First-principles data

Crystal; Symmetry; Theory; Remark; Result; experiment
Al4Au3SnY2; P-4m2, no. 115; r2SCAN meta-GGA; metallic, and in good metals electrons carry most of the heat; "ratio of bulk modulus to shear modulus 2.83; longitudinal sound velocity 4.28 km/s; shear sound velocity 2.10 km/s; average sound velocity 2.36 km/s; θ_Debye 258 K; minimum lattice thermal conductivity κ_min 0.64 W/mK"; -
Bi2P2Pd7Sr; C2/m, no. 12; r2SCAN meta-GGA; -; "P 3p electron count per atom (filled states) 3.8; DOS-weighted average of E − EF over occupied P 3p states -4.50 eV"; -
C11H8N3NiS4; P-1; r2SCAN+rVV10; -; "Ni 3d electron count per atom (filled states) 8.6; centroid of the occupied Ni 3d PDOS (E_VBM = 0) -2.26 eV; C 2p electron count per atom (filled states) 2.5; centroid of the occupied C 2p PDOS (E_VBM = 0) -5.97 eV; N 2p electron count per atom (filled states) 3.3; centroid of the occupied N 2p PDOS (E_VBM = 0) -5.12 eV"; -
LaI3; Cmcm; r2SCAN+rVV10; -; bulk modulus K 20 GPa; -
AlBa3F9; Pnma, no. 62; r2SCAN meta-GGA; -; "elastic constant C44 11.0 GPa; elastic constant C55 28.5 GPa; elastic constant C66 23.7 GPa"; -
Cs2SiTe4; C2/m, no. 12; r2SCAN+rVV10; -; "Cs 5p electron count per atom (filled states) 6.0; centroid of the occupied Cs 5p PDOS (E_VBM = 0) -8.29 eV; Si 3p electron count per atom (filled states) 2.5; Te 5s electron count per atom (filled states) 1.8; centroid of the occupied Te 5s PDOS (E_VBM = 0) -10.36 eV; Te 5p electron count per atom (filled states) 4.5"; -
BaCaSi; Pnma, no. 62; r2SCAN + spin-orbit coupling; -; "magnitude of the valence-band spin splitting 0.00 meV; valence-band linear Rashba/Dresselhaus spin-splitting coefficient 0.00 eV Å; energy separation of the spin-split conduction bands 0.00 meV; CB spin-splitting coefficient α 0.00 eV Å"; -
Fe3Ga2Mn4; P-1, no. 2; r2SCAN meta-GGA; -; "mean Mn Bader volume 12.5 Å³; mean Fe Bader volume 13.2 Å³; mean Ga Bader volume 15.2 Å³"; -
Cl6HgPaRb2; R3, no. 146; r2SCAN+rVV10; -; "energy separation to the next valence band of the same spin 1.75 eV; absolute energy difference between the majority- and minority-spin VBMs 1.74 eV"; -
titanium monoboride; Pnma, no. 62; r2SCAN meta-GGA; -; "elastic constant C11 441 GPa; elastic constant C12 88.6 GPa; elastic constant C13 112 GPa; elastic constant C22 546 GPa; elastic constant C23 58.9 GPa; elastic constant C33 439 GPa"; -
CuHPO4; R-3; r2SCAN+U; -; net magnetization 0.05 Bohr magnetons per atom; -
Al3Cl12Dy; P3112, no. 151; r2SCAN+rVV10; -; "mean Dy Bader volume 14.9 Å³; mean Al Bader volume 4.6 Å³; mean Cl Bader volume 33.5 Å³"; -
Ga4ScY; Immm, no. 71; r2SCAN meta-GGA; -; "elastic constant C44 54.0 GPa; elastic constant C55 65.7 GPa; elastic constant C66 53.4 GPa"; -
Rb2CaPuO6; Fm-3m; r2SCAN meta-GGA; -; "formation energy relative to the convex hull 44 meV atom⁻¹; atomisation energy per atom 4.73 eV/atom; crystallographic density Dx 5.68 g/cm³; heat of formation with spin-orbit effects included -2.420 eV/atom"; -
AlB2Ti2; Cmmm, no. 65; r2SCAN meta-GGA; -; "color coordinate L* 73; a* 3; CIELAB b* -3; chroma C* 4"; -
O10Tm3U2; C2/m, no. 12; r2SCAN+U shifted to the HSE06 gap; -; "E_onset (direct absorption, α = 10/μm) 1.76 eV; ideal solar cell efficiency for a 0.5 μm thick absorber with direct absorption only 22.0 %"; -
Fe4TiY; F-43m, no. 216; r2SCAN meta-GGA; -; "shortest Fe–Fe distance 2.52 Å; minimum Ti–Fe interatomic distance 2.95 Å; minimum Y–Fe interatomic distance 2.95 Å"; -
CaLaN2Rh2; P-4m2, no. 115; r2SCAN meta-GGA; -; ρλ figure of merit along the worst transport axis 265 ×10⁻¹⁶ Ω m²; -
Cl3ITi; P21/m, no. 11; r2SCAN + spin-orbit coupling; -; r2SCAN-calculated gap including spin-orbit effects 1.96 eV; -
MgRuY4Zn2; R-3m, no. 166; r2SCAN meta-GGA; -; "elastic constant C11 113 GPa; elastic constant C12 55.1 GPa; elastic constant C13 31.1 GPa; elastic constant C33 142 GPa; elastic constant C44 28.8 GPa; elastic constant C14 -3.7 GPa"; -
Ba2AlGe3; Pmm2; r2SCAN meta-GGA; -; "color coordinate L* 70; a* -5; CIELAB b* 0.00; chroma C* 5"; -
AmBBaCuO5; P4bm, no. 100; r2SCAN meta-GGA; -; "electron density-of-states effective mass 3.4 m_0; Nc at 300 K 1.5e+20 cm^-3; energy separation to the next conduction band of the same spin 0.66 eV; mh 21 m_0; hole density-of-states effective mass 15 m_0; valence band effective density of states Nv at 300 K 1.4e+21 cm^-3"; -
AuEu2Ge3; Fmmm, no. 69; r2SCAN meta-GGA; -; "shortest Ge–Ge distance 2.45 Å; minimum Au–Ge interatomic distance 2.50 Å; minimum Eu–Ge interatomic distance 3.28 Å; minimum Eu–Au interatomic distance 3.33 Å"; -
BiAuO3; Pbcm; r2SCAN meta-GGA; -; "effective electron mass in the c direction 0.68 m_0; electron mass parallel to the b-axis 0.77 m_0; me* along a 2.7 m_0"; -
CsO6Po2; Fd-3m, no. 227; r2SCAN meta-GGA; -; "elastic constant C11 158 GPa; elastic constant C12 55.7 GPa; elastic constant C44 63.6 GPa"; -
MgMn3CrO8; Cm; r2SCAN+U; -; "mean Mg Bader volume 5.4 Å³; mean Mn Bader volume 7.2 Å³; mean Cr Bader volume 7.8 Å³; mean O Bader volume 13.4 Å³"; -
Mo3TiV3; P-1, no. 2; r2SCAN meta-GGA; -; "electric field gradient Vzz at Ti -0.69 ×10²¹ V/m²; electric field gradient asymmetry η at the titanium nucleus 0.47; magnitude of CQ(Ti) 4.11 MHz; frequency of the uppermost Ti NQR line 0.861 MHz"; -
AuIn4Pd; P4/mmm, no. 123; r2SCAN meta-GGA; -; bulk modulus K 81 GPa; -
CdLi2O2; P-3m1, no. 164; r2SCAN meta-GGA; -; "minimum Li–O interatomic distance 1.98 Å; minimum Cd–O interatomic distance 2.37 Å"; -
AlLa4Zn; C2/m, no. 12; r2SCAN meta-GGA; -; "Zn local moment -0.08 Bohr magnetons; Al local moment -0.04 Bohr magnetons"; -
GaSc4Zn; P21/m, no. 11; r2SCAN meta-GGA; -; "minimum Sc–Zn interatomic distance 2.74 Å; minimum Sc–Ga interatomic distance 2.81 Å"; -
α-arsenic telluride; -; r2SCAN+rVV10; -; "hydrostatic pressure coefficient of the energy gap -13.0 meV/GPa; calculated derivative of the band gap with respect to ln V 0.31 eV; calculated aV (lowest direct gap) 0.63 eV; bulk modulus of elasticity 23.7 GPa"; bulk modulus = 24 GPa (powder, high-pressure X-ray diffraction)